Computed values

rhombohedral Cr3 Mn1 Si4 [R3] by DFT (LDA) (remark: doubtful) => net spin moment 0.1 μB per atom
trigonal Fe5 Ni1 Te6 [P-3m1] by DFT-PBE => net spin moment 0.8 μB per atom
monoclinic Co2 Ir1 Rh1 [Cm], +2% uniaxial strain along [010], other dimensions held by DFT-PBEsol => net spin moment 0.7 μB per atom
BaMnSb2 [I4/mmm] by r2SCAN+rVV10 (remark: not the ground state) => net spin moment 1.2 μB per atom
orthorhombic Al1 Co1 Ni1 Ti1 [Pmmm], on the lattice of CoPtNiAl by DFT-PBEsol => net spin moment 0.0 μB per atom
rhombohedral Cr2S3 by DFT-PBE => net spin moment 0.0 μB per atom
CsCl-type CoFe by DFT-r2SCAN => net spin moment 2.4 μB per atom [expt.: net moment = 2.42 μB/atom (at room temperature, by vibrating sample magnetometry, on an annealed powder)]
quadruple perovskite CaMn3V4O12 by PW91 => net spin moment 0.9 μB per atom
monoclinic Co2 Ni1 S2 Sn2 [C2/m], -1.5% biaxial strain in the (001) plane by DFT-PBE => net spin moment 0.2 μB per atom
orthorhombic La1 Nb1 O7 Ti2 [Cmcm] by DFT-PBE => net spin moment 0.2 μB per atom
cubic Cs2 Cu1 F6 [Fm-3m], -3% uniaxial strain along [111] by vdW-DF-cx => net spin moment 0.0 μB per atom
rhombohedral Ba1 Fe2 Hf1 O6 [R3] by DFT-PBE => net spin moment 0.0 μB per atom
triclinic Cu1 F12 Ni1 Rh2 [P-1] by DFT-PBE (remark: doubtful) => net spin moment 0.3 μB per atom
rhombohedral Mn1 Ni4 [R-3m] by LDA (VWN) => net spin moment 0.3 μB per atom [expt.: Ni0.8Mn0.2 (alloy): saturation moment per atom = 0.43 μB (96 K, at elevated temperature, not extrapolated to 0 K, magnetization)]
trigonal Co2 Ni1 Si3 V3 [P3m1] by DFT-r2SCAN => net spin moment 0.1 μB per atom
Mg2CeLa [Fm-3m] by r2SCAN+rVV10 => net spin moment 0.3 μB per atom
cubic Al1 Mn3 [Fm-3m] by DFT (LDA) (remark: not the ground state) => net spin moment 0.4 μB per atom
tetragonal Eu1 Hg1 In1 Na1 [P4/nmm] by DFT-r2SCAN => net spin moment 1.8 μB per atom
trigonal Fe1 Ni2 O3 [P-3m1] by DFT-PBEsol => net spin moment 1.3 μB per atom
monoclinic As2 Br2 Mn1 V1 [Pm], at 0.5 GPa by DFT-PBEsol => net spin moment 0.6 μB per atom
orthorhombic Au2 Co1 O4 [Pnma] by DFT-r2SCAN => net spin moment 0.4 μB per atom
cubic Cs2 F6 Mo1 Na1 [Fm-3m], +2.4% biaxial strain in the (111) plane by HSE06@PBE => net spin moment 0.3 μB per atom
CoCu [Cmmm] by DFT-PBEsol => net spin moment 0.8 μB per atom
CoPtPdMn [Pmmm], -0.8% uniaxial strain along [010] by DFT (LDA) => net spin moment 0.0 μB per atom